Benchmark for layered LiCoO2

Thermal expansion at 300 K. Calculations give 14 10⁻⁶/K with PET-OMAD, quasi-harmonic to first order (on a structure that the potential relaxed and DFT didn't), by a learned potential, 12.67 10⁻⁶/K with PET-OMAD-S (machine-learned potential), 11.29 10⁻⁶/K with GGA-PBEsol and 11.2 10⁻⁶/K with a learned potential, quasi-harmonic to first order, on a structure that the potential relaxed and DFT didn't. In the lab it is 13 10⁻⁶/K (polycrystal, 95% dense, 323 to 673 K, dilatometry).

Lattice constant a. Calculations give 2.842 Å with LAK, 2.809 Å with r2SCAN meta-GGA, 2.88 Å with BLYP, 2.875 Å with RPBE, 2.786 Å with DFT-LDA, 2.823 Å with revPBE+D3, 2.848 Å with GGA-PBE, 2.833 Å with rev-vdW-DF2, 2.815 Å with GGA-PBEsol, 2.818 Å with AM05, 2.797 Å with PBE0, 2.823 Å with vdW-DF-cx, 2.869 Å with revPBE and 2.796 Å with HSE06 hybrid DFT. Experiment gives 2.816 Å (alpha-NaFeO2 type), 2.817 Å (layered rhombohedral), 2.813 Å (powder, hydrothermal, 200 C, 150 nm platelets, XRD) and 2.813 Å (powder X-ray diffraction).

Formation energy. Calculations give -1.844 eV/atom with B3LYP, -1.751 eV/atom with r2SCAN meta-GGA, -1.65 eV/atom with rev-vdW-DF2, -1.499 eV/atom with GGA-PBE, -1.829 eV/atom with MS2, -1.582 eV/atom with GGA-PBEsol, -1.344 eV/atom with revPBE, -1.498 eV/atom with BEEF-vdW, -1.793 eV/atom with r2SCAN+D3, -1.784 eV/atom with HSEsol, -1.753 eV/atom with optB88-vdW, -1.707 eV/atom with HSE06 hybrid DFT, -1.721 eV/atom with PBE0 and -1.791 eV/atom with DFT-LDA. In the lab it is -678.1 kJ/mol, or -1.757 eV/atom (formation enthalpy, powder, 298 K, high-temperature oxide melt drop solution calorimetry) and -679.6 kJ/mol, or -1.761 eV/atom (formation enthalpy, powder, 300 K).

Highest zone-center phonon (calculated without LO-TO splitting). Calculations give 632 cm⁻¹ with HSE06 hybrid DFT, 577.6 cm⁻¹ with vdW-DF-cx, 609 cm⁻¹ with r2SCAN meta-GGA, 550 cm⁻¹ with vdW-DF2, 569 cm⁻¹ with GGA-PBE, 633 cm⁻¹ with PBE0, 606 cm⁻¹ with MS2, 591 cm⁻¹ with revPBE+D3, 586.5 cm⁻¹ with GGA-PBEsol, 593.5 cm⁻¹ with PET-OMAD-S (machine-learned potential), 557.6 cm⁻¹ with MACE-MPA-0+D3(BJ) (machine-learned potential), 585 cm⁻¹ with PBE+D3, 616 cm⁻¹ with r2SCAN+U and 604 cm⁻¹ with DFT-LDA. In the lab it is 595 cm⁻¹ (rhombohedral layered, Raman spectroscopy).

Poisson's ratio. Calculations give 0.262 with vdW-DF2, 0.247 with GGA-PBE, 0.247 with LAK, 0.259 with GGA-PBEsol, 0.253 with vdW-DF3-opt2, 0.27 with BLYP, 0.238 with r2SCAN+D3, 0.263 with DFT-LDA, 0.243 with PBE0, 0.243 with HSE06 hybrid DFT, 0.235 with HSE06+D3, 0.251 with revPBE, 0.236 with r2SCAN+U and 0.242 with r2SCAN meta-GGA. Experiment gives 0.24 (pulse-echo ultrasound).

Density. Calculations give 5.12 g/cm³ with r2SCAN meta-GGA, 5.15 g/cm³ with r2SCAN+U+rVV10, 5.1 g/cm³ with r2SCAN+U, 5.148 g/cm³ with GGA-PBEsol, 5.14 g/cm³ with HSE06 hybrid DFT, 5.17 g/cm³ with r2SCAN+rVV10, 4.955 g/cm³ with GGA-PBE and 5.16 g/cm³ with r2SCANh. Measurements give 5.05 g/cm³ (layered rhombohedral) and 5.1 g/cm³.